DFT results

According to DFT-r2SCAN, AgAu2InSb2 (space group P-4m2, #115) has a volume per atom of 24 Å^3/atom.
According to DFT-PBEsol, Ti3MnPd4 (space group P4/mmm, #123) has a volume per atom of 14 Å^3/atom.
According to DFT-PBEsol, In3Al2N4As (space group Imm2) has a volume per atom of 15 Å^3/atom.
According to DFT-r2SCAN, MgSnP2O8 (space group C2/m, #12) (+1% biaxial strain in the (010) plane) has a volume per atom of 12 Å^3/atom.
At the r²SCAN+D3(BJ) level, Na2La2SbCl5 (space group I4/mmm, #139) shows a volume per atom of 34 Å^3/atom.
At the DFT-HSE06 level, SrPdCl6 (space group R-3m, #166) (remark: doubtful: it relaxed to a cell whose proportions differ from the given one's by over 8%) shows a volume per atom of 32 Å^3/atom.
At the r²SCAN+rVV10 level, Li2GeI4 (space group I4/mmm, #139) shows a volume per atom of 35 Å^3/atom.
According to DFT-PBEsol, CrCu2 (space group Pnma, #62) (remark: not the ground state; doubtful) has a volume per atom of 11 Å^3/atom.
At the EAM (force field) level, FeCo3Au3 (space group Cm, #8) (-1.5% uniaxial strain along [100]) shows a volume per atom of 14 Å^3/atom.
At the DFT-PBEsol level, FeCo5Li2 (space group I4/mmm, #139) (-0.8% uniaxial strain along [100]) shows a volume per atom of 11 Å^3/atom.
At the AM05 level, LaSF (space group P6_3/mmc, #194) shows a volume per atom of 19 Å^3/atom. Experiment gives LaSF (P4/nmm) a volume of 18.96 Å³/atom (diffraction).
At the DFT-HSE06 level, Li3YAs2 (space group P-3m1, #164) shows a volume per atom of 17 Å^3/atom.
According to rigid-ion Morse (force field), TiSiO4 (space group F-43m) has a volume per atom of 20 Å^3/atom.
At the DFT-r2SCAN level, Y2AgCd (space group P4/mmm, #123) (+1.2% biaxial strain in the (001) plane) shows a volume per atom of 25 Å^3/atom.
According to DFT-r2SCAN, CoRhAs2 (space group P-3m1) has a volume per atom of 15 Å^3/atom.
According to DFT-HSE06, Cd2Y4Au4ZnAgIn6 (space group Imm2) has a volume per atom of 22 Å^3/atom.
At the N12 level, Sr2Zn2As3 (space group C2/m, #12) (-3.6% biaxial strain in the (001) plane) shows a volume per atom of 22 Å^3/atom. As measured, unstrained Sr2Zn2As3 (C2/m) has a volume of 23.86 Å³/atom (173 K, diffraction).
At the DFT-PBEsol level, Sr2FeCuP2 (space group P-6m2, #187) (remark: not the ground state) shows a volume per atom of 20 Å^3/atom.
At the MACE-MPA-0 (machine-learned potential) level, OsRhPtNi (space group Pmmm, #47) shows a volume per atom of 14 Å^3/atom.
At the DFT (LDA) level, LiGe2P3 (space group Cc, #9) shows a volume per atom of 20 Å^3/atom.
At the DFT (LDA) level, Sn3Si2GeN8 (space group Cm, #8) (at 2.5 GPa) shows a volume per atom of 11 Å^3/atom.
According to DFT-r2SCAN, WTiSi3C5 (space group P3m1, #156) has a volume per atom of 11 Å^3/atom.
According to DFT-PBEsol, MgInSnBi (space group P4mm) has a volume per atom of 26 Å^3/atom.
According to r²SCAN-L, Mo (space group Im-3m) (-1.5% biaxial strain in the (111) plane) has a volume per atom of 16 Å^3/atom. In experiments on unstrained Mo (Im-3m), the volume is 15.58 Å³/atom (diffraction).